Simulation summary

compound & symmetry & functional & computed minimum direct band gap [eV] & experiment \\
\hline
TiSn$_2$O$_4$ & P4$_2$/mbc, #135 & HSE06 & 1.96 & optical gap 1.5 eV (roughly, the onset of the photovoltage, at an unstated temperature, by surface photovoltage spectroscopy, on a powder) \\